CsWCl6 (C2/c): theory against experiment

Volume
- calculated, DFT-PBE: 32.59 Å³/atom
- calculated, DFT (r2SCAN): 29.65 Å³/atom
- calculated, r2SCAN+U: 29.84 Å³/atom
- calculated, r2SCAN+U+rVV10: 27.83 Å³/atom
- expt.: 28.68 Å³/atom (diffraction)

Density
- calculated, DFT-PBE: 3.37 g/cm³
- calculated, r2SCAN+U: 3.68 g/cm³
- calculated, DFT (r2SCAN): 3.71 g/cm³
- calculated, r2SCAN+U+rVV10: 3.95 g/cm³
- expt.: 3.82 g/cm³ (single crystal)